Ga3SeS2 in C2/m, -0.8% biaxial strain in the (010) plane / HSE06@PBE / calculated band-gap energy: 2.0 eV
Sb8Te9 in No. 166 / LDA / calculated band-gap energy: 0.0 eV
B2O3 in R-3c / r²SCAN / calculated band-gap energy: 5.4 eV [expt.: B2O3 (α, hexagonal, P3121): band gap 9.0 eV]
TiCoSi in No. 189, uniaxial [1-100] strain of -3% / PW91 / calculated band-gap energy: 0.0 eV
Ga3P2As in No. 156 / GGA-PBE / calculated band-gap energy: 1.3 eV
Cu2FeSiTe4 in No. 42, under biaxial strain of -1.6% in the (001) plane / PBE+U / calculated band-gap energy: 0.3 eV
SnSiO4 in Pmn21, -0.5% biaxial strain in the (001) plane / HSE06@PBE / calculated band-gap energy: 3.6 eV
Zn2SeTe in P-4m2, +0.5% biaxial strain in the (100) plane / r²SCAN / calculated band-gap energy: 1.5 eV [expt.: unstrained ZnSe0.5Te0.5 (alloy, F-43m): band gap 2.12 eV]
Zr3TaS8 in P2/m, on the lattice of Zr3TaSe8 / r²SCAN+D3(BJ) / calculated band-gap energy: 0.0 eV
Sn2SSe3 in No. 164, +3% biaxial (0001) strain at constant perpendicular cell length / PBE0@PBE / calculated band-gap energy: 1.6 eV
Ti2V2Si3Ge in No. 6, uniaxial [100] strain of +1.2% / PW91 / calculated band-gap energy: 0.0 eV
Ga4As3Bi in No. 25, +1.5% biaxial (001) strain at constant perpendicular cell length / RPBE / calculated band-gap energy: 0.0 eV
hcp Co in P63/mmc, at 20 GPa / r²SCAN / calculated band-gap energy: 0.0 eV [expt.: Co (P63/mmc) at ambient pressure: band gap 0 eV (a metal, no gap)]
GaSnB2 in No. 166, at a pressure of 7.5 GPa / r²SCAN / calculated band-gap energy: 0.0 eV
Hf3S4Se2 in No. 8, +1% biaxial (010) strain at constant perpendicular cell length / PBE+D3(BJ) / calculated band-gap energy: 0.7 eV
Nb4CAs3 in P3m1 / GGA-PBE / calculated band-gap energy: 0.0 eV
Sn4SSeTe2 in No. 10, under biaxial strain of +1.5% in the (001) plane / GGA-PBE / calculated band-gap energy: 0.0 eV
FePdAs2Se2 in No. 4, at a pressure of 2.5 GPa / GGA-PBEsol / calculated band-gap energy: 0.3 eV
Ga2TeSe in No. 186, under biaxial strain of +1.5% in the (0001) plane / PBE0@PBE (remark: doubtful: the step to a band edge, which was taken from another method's bands, may not hold here) / calculated band-gap energy: 0.8 eV [expt.: GaTe0.5Se0.5 (alloy, monoclinic, C2/m): band gap 1.8 eV (nanostructure, photoluminescence)]
LaLuO3 (lanthanum lutetium oxide) in No. 167, at a pressure of 16 GPa / mBJ / calculated band-gap energy: 3.6 eV [expt.: LaLuO3 (perovskite, Pnma) at ambient pressure: optical gap 5.6 eV]
Ba2ScTaO6 in P4/mmm / GGA-PBE / calculated band-gap energy: 1.1 eV [expt.: Ba2ScTaO6 (Fm-3m): band gap 4.66 eV (powder, diffuse reflectance)]
BaCaGa4O8 in Imm2 / GGA-PBEsol / calculated band-gap energy: 3.1 eV
CaCd2S3 in No. 65 / GGA-PBE / calculated band-gap energy: 0.0 eV
η2-AlCu, under biaxial strain of +2.4% in the (001) plane / GGA-PBE / calculated band-gap energy: 0.0 eV [expt.: unstrained AlCu (C2/m): band gap 0 eV (metallic, no gap)]